HfTi6N7 (#12) by SevenNet-0 (machine-learned potential) → VRH shear modulus G 129.7 GPa, modulus of elasticity (Hill average) 337.5 GPa, νH 0.301, longitudinal acoustic velocity (polycrystalline average) 8.236 km/s, transverse sound velocity vt of the polycrystalline aggregate 4.391 km/s, Debye characteristic temperature from elastic data 679.2 K
MgRuO3 (#148) by SevenNet-l3i5 (machine-learned potential) → VRH shear modulus G 45.80 GPa, modulus of elasticity (Hill average) 125.0 GPa, second-order elastic constant C11 210.7 GPa, second-order elastic constant C12 139.0 GPa, second-order elastic constant C13 122.9 GPa, second-order elastic constant C33 195.7 GPa
CdS (#194) by GGA-PBEsol → VRH shear modulus G 16.26 GPa, modulus of elasticity (Hill average) 45.78 GPa, second-order elastic constant C11 110.5 GPa, second-order elastic constant C12 68.39 GPa, second-order elastic constant C13 60.07 GPa; vs measured: CdS (P63mc): shear modulus 15 GPa; CdS (hexagonal, P63mc): Young's modulus 42 GPa (polycrystal, 293 K)
W2TaN3 (#187) by SevenNet-l3i5 (machine-learned potential) → VRH shear modulus G 118.7 GPa, modulus of elasticity (Hill average) 320.9 GPa, second-order elastic constant C11 478.2 GPa, second-order elastic constant C12 282.4 GPa, second-order elastic constant C13 263.8 GPa, second-order elastic constant C33 703.7 GPa
TiSiO4 (F-43m) by r²SCAN → VRH shear modulus G 27.72 GPa, modulus of elasticity (Hill average) 77.29 GPa, νH 0.394, longitudinal acoustic velocity (polycrystalline average) 9.152 km/s, transverse sound velocity vt of the polycrystalline aggregate 3.827 km/s
InGaAlAs3 (#186) by GGA-PBEsol → VRH shear modulus G 33.60 GPa, modulus of elasticity (Hill average) 85.87 GPa, second-order elastic constant C11 113.4 GPa, second-order elastic constant C12 44.58 GPa, second-order elastic constant C13 31.93 GPa, second-order elastic constant C33 136.9 GPa
Zn2PbO4 (Fd-3m) by SevenNet-0+D3(BJ) (machine-learned potential) → VRH shear modulus G 29.44 GPa, modulus of elasticity (Hill average) 82.46 GPa, second-order elastic constant C11 152.6 GPa, second-order elastic constant C12 130.8 GPa, second-order elastic constant C44 55.69 GPa
InNi3 (#47) by PET-OMat-S (machine-learned potential) → VRH shear modulus G 44.96 GPa, modulus of elasticity (Hill average) 122.7 GPa, νH 0.364, longitudinal acoustic velocity (polycrystalline average) 4.779 km/s, transverse sound velocity vt of the polycrystalline aggregate 2.207 km/s, Debye characteristic temperature from elastic data 314.1 K; vs measured: InNi3 (P63/mmc): Debye temperature 297 K (single crystal, calorimetric, low-temperature specific heat)